Simulation summary

With DFT (PBEsol), we obtain for ordered LaSn<sub>0.5</sub>Si<sub>1.5</sub>Sb (Fmmm) a D(E) averaged from about 0.4 eV below to about 0.4 eV above E<sub>F</sub> of 0.594 states/eV per atom, a polycrystalline shear modulus in the Voigt-Reuss-Hill approximation of 34.58 GPa, a Young's modulus (Voigt–Reuss–Hill average) of 89.43 GPa, a Γ-point frequency of the computational cell's topmost phonon branch of 207.6 cm-1, a polycrystalline Poisson's ratio ν (Hill average) of 0.293 and a polycrystalline longitudinal sound velocity of 4.257 km s⁻¹.
With r2SCAN+rVV10, we obtain for ordered Hf<sub>0.75</sub>Ti<sub>0.25</sub>N (Pmm2) a D(E) averaged from about 0.2 eV below to about 0.2 eV above E<sub>F</sub> of 0.282 states/eV per atom.
Calculations on AgLa<sub>5</sub> (P4/mmm) with MS-B86bl yield a V/N of 33 Å³ per atom.
With PBEsol+D3(BJ), we obtain for GaSiO3 (P-31m) a mean clamped-ion dielectric constant of 3.536, a long-wavelength refractive index n<sub>∞</sub> averaged over polarisation directions of 1.881 and a refractive index difference n<sub>e</sub> − n<sub>o</sub> of 0.087.
Calculations on ReBa<sub>2</sub>H<sub>7</sub> (Cm) (+0.8% isotropic strain within the (001) plane) with r2SCAN meta-GGA yield a maximum distance from Re to its first-shell neighbors of 1.791 Å and a strain perpendicular to the (001) plane of -0.617 %.
With PET-OMAD-S (machine-learned potential), we obtain for Cd<sub>2</sub>BaCs<sub>2</sub>Se<sub>4</sub> (C2/m) (+2.4% strain applied along the [100] axis) a V/N of 35 Å³ per atom.
With BEEF-vdW, we obtain for YAg<sub>5</sub> (P4/mmm) (with the lattice vectors of Mg<sub>5</sub>Y) a calculated E<sub>gap</sub> of 0.0 eV.
Calculations on Sc<sub>2</sub>GeSe<sub>4</sub> (R-3m) with r2SCAN+D3(BJ) (remark: without LO-TO splitting) yield a top zone-centre optical mode of 293 cm-1.
Calculations on strontium thiogallate (SrGa<sub>2</sub>S<sub>4</sub>) (I422) with DFT-LDA yield a formation energy of -1.3 eV atom⁻¹.
With HSE06 hybrid DFT, we obtain for Bi<sub>3</sub>Hf<sub>2</sub>Cu (P-4m2) a V/N of 24 Å³ per atom.
With r2SCAN meta-GGA, we obtain for Au<sub>4</sub>RhMg<sub>2</sub> (I4/mmm) a formation energy of -0.4 eV atom⁻¹.
Calculations on platinum digermanide (PtGe<sub>2</sub>) (Pnnm) (+3.6% [001] uniaxial strain, lateral dimensions fixed) with r2SCAN meta-GGA yield a D(E) averaged from about 0.2 eV below to about 0.2 eV above E<sub>F</sub> of 0.412 states/eV per atom, an E(ε) − E(0) of 7.060 meV per atom and a σ (uniaxial, tension positive) of 3.246 GPa.
Calculations on TlRb<sub>2</sub>I<sub>3</sub> (Immm) with HISS+SOC (remark: without LO-TO splitting) yield a top zone-centre optical mode of 85 cm-1.
Calculations on B<sub>4</sub>AsN<sub>3</sub> (P-43m) with vdW-DF3-opt2 yield a calculated E<sub>gap</sub> of 0.6 eV.
Calculations on O3-cobalt dioxide with r2SCAN meta-GGA yield a D(E) averaged from about 0.4 eV below to about 0.4 eV above E<sub>F</sub> of 0.660 states/eV per atom, a spin polarization P close to the Fermi level of -85.67 % and a largest single-site spin moment (m<sub>max</sub>) of 0.694 Bohr magnetons.
Calculations on ordered In<sub>0.8</sub>Ga<sub>0.2</sub>P<sub>0.4</sub>Sb<sub>0.6</sub> (R3m) (+2.4% isotropic strain within the (0001) plane) with vdW-DF-cx yield an E(ε) − E(0) of 10.51 meV per atom and an average in-plane normal stress (+ tensile, − compressive) of 2.195 GPa.
With r2SCAN meta-GGA, we obtain for La2Sc3P4As (Imm2) (+2.4% biaxial strain in the (010) plane, other dimensions held) a calculated E<sub>gap</sub> of 0.0 eV.
Calculations on TaBiSrBaO<sub>6</sub> (Cm) with MACE-MPA-0 (machine-learned potential) yield a V/N of 16 Å³ per atom.
Calculations on MoPt2-type Pt<sub>2</sub>V (-1% isotropic strain within the (001) plane) with mBEEF yield a D(E) averaged from about 0.2 eV below to about 0.2 eV above E<sub>F</sub> of 0.604 states/eV per atom, an average v<sub>F</sub> of 5.193 10⁵ m/s, an E(ε) − E(0) of 4.851 meV per atom and an average in-plane normal stress (+ tensile, − compressive) of -5.327 GPa.
With HSEsol, we obtain for ordered LiBeP<sub>0.5</sub>As<sub>0.5</sub> (P4mm) a calculated min. direct gap of 2.074 eV and a harmonic mean of the directional hole effective masses of 0.312 m_e.
With PET-OMat-S (machine-learned potential), we obtain for Mo<sub>2</sub>CrTa<sub>3</sub> (P4/mmm) a formation energy of -0.1 eV atom⁻¹.
Measurements on Mg2Y (P63/mmc) find a formation enthalpy of -42.61 kJ/mol, or -0.1472 eV/atom (calorimetry). With r2SCAN meta-GGA, we obtain for Mg2Y (P6/mmm) a formation energy of -0.1 eV atom⁻¹.
Calculations on AuPtLaZn (R3m) (with the lattice vectors of MgLaPtAu) with r2SCAN meta-GGA yield a D(E) averaged from about 0.2 eV below to about 0.2 eV above E<sub>F</sub> of 0.453 states/eV per atom, an average v<sub>F</sub> of 6.109 10⁵ m/s, an unscreened plasma energy averaged over polarisation directions of 4.850 eV, an intraband plasma energy for polarisation parallel to the basal plane of 5.384 eV, a Drude ħω_p (c-axis component) of 3.550 eV and a ρ<sub>0λ</sub> averaged over transport directions of 15.00 10⁻¹⁶ Ω m².
Calculations on ordered CdGe<sub>0.5</sub>Si<sub>0.5</sub>As<sub>2</sub> (I-4) (at a pressure of 6 GPa) with DD-r2SCANH yield a calculated E<sub>gap</sub> of 1.5 eV.
Calculations on PtAgNaBr<sub>6</sub> (P312) with SevenNet-0 (machine-learned potential) (remark: without LO-TO splitting) yield a top zone-centre optical mode of 203 cm-1.
With r2SCAN meta-GGA, we obtain for InGa<sub>4</sub>P<sub>2</sub>Bi<sub>3</sub> (I-4m2) a crystal density of 6.408 g/cm3, a mean nearest-neighbour distance of 2.599 Å, an a-axis lattice constant of 4.292 Å, a cell parameter along the c axis of 30.46 Å and a mean bond length between the Bi site and its 4 nearest neighbours of 2.703 Å.
Calculations on SnKSe<sub>2</sub>S (P-1) with DFT (PBEsol) yield a V/N of 30 Å³ per atom.
Calculations on Zn<sub>3</sub>BeS<sub>4</sub> (P-43m) (+0.8% strain applied along the [001] axis) with r2SCAN meta-GGA (remark: without LO-TO splitting) yield a top zone-centre optical mode of 489 cm-1.
With PET-MAD-S 1.6 (machine-learned potential), we obtain for Ag<sub>3</sub>K<sub>3</sub>Sb<sub>2</sub> (R-3m) a compression modulus of 20 GPa.
With rev-vdW-DF2, we obtain for Mo<sub>3</sub>S<sub>3</sub>Se<sub>2</sub>Te (Cm) (remark: doubtful: it includes the strain energy of another functional's geometry) a formation energy of -0.8 eV atom⁻¹.
Calculations on As4Se4I3Br (Cm) with DFT-LDA (remark: doubtful: it includes the strain energy of another functional's geometry) yield a ΔE<sub>mix</sub> vs. P21/m AsSeBr and P21/m AsSeI of 1.706 meV per atom.
Calculations on W<sub>2</sub>Ta<sub>2</sub>O<sub>11</sub> (R-3m) with rVV10 yield a single-crystal elastic constant C33 of 40.52 GPa, a single-crystal elastic constant C44 of 19.18 GPa and a polycrystalline Poisson's ratio ν (Hill average) of 0.298.